Calculated properties

B2NP in P3m1, +3% uniaxial strain along [0001] | GFN1-xTB (tight binding) (remark: without LO-TO splitting) | top zone-centre optical mode 904 cm-1
PbMgSSe in Pmm2 | PET-OMat-S (machine-learned potential) (remark: without LO-TO splitting) | top zone-centre optical mode 297 cm-1
InGaAl2P4 in P3m1, (0001) plane strained biaxially by +1.5% | PET-OMat-S (machine-learned potential) (remark: without LO-TO splitting) | top zone-centre optical mode 427 cm-1
4H-Ge | DFT (PBEsol) (remark: doubtful: the k-mesh, or the interpolation on it, may be too coarse; without LO-TO splitting) | top zone-centre optical mode 289 cm-1 [experimental value: Ge (diamond cubic, Fd-3m): highest zone-centre phonon = 300.5 cm⁻¹ (300 K, micro-Raman spectroscopy)]
β-CuCl | DFT (PBE) (remark: without LO-TO splitting) | top zone-centre optical mode 247 cm-1 [experimental value: CuCl (F-43m): highest zone-centre phonon = 173 cm⁻¹ (single crystal, 80 K, Raman)]
In2CO in R-3m | DFT (PBEsol) (remark: without LO-TO splitting) | top zone-centre optical mode 484 cm-1
CuPt-type In0.5Ga0.5P, 4.5 GPa | RPBE+D3 (remark: without LO-TO splitting) | top zone-centre optical mode 381 cm-1 [experimental value: In0.5Ga0.5P (alloy, F-43m) at ambient pressure: highest zone-centre phonon = 372 cm⁻¹ (infrared transmission)]
Si2SnGeO8 in Cmm2 | MACE-MPA-0 (machine-learned potential) (remark: without LO-TO splitting) | top zone-centre optical mode 868 cm-1